DFT results

PET-MAD-S 1.6 (machine-learned potential) run on PbZnHg2S4 [I-42m] finished: volume per atom = 25.9 Å³ per atom
HSE06 run on In2S3 [R-3c], -3% biaxial strain in the (11-20) plane finished: volume per atom = 21.5 Å³ per atom; vs measured: unstrained In2S3 (R-3c): volume 21.83 Å³/atom (diffraction)
MACE-MPA-0 (machine-learned potential) run on AlCu [P6/mmm, No. 191] finished: volume per atom = 15.6 Å³ per atom; vs measured: AlCu (C2/m): volume 14.03 Å³/atom (diffraction)
PBEsol run on ordered In0.25Al0.75Sb0.5P0.5 [P3m1, No. 156], +1.5% uniaxial strain along [1-100] finished: volume per atom = 26.0 Å³ per atom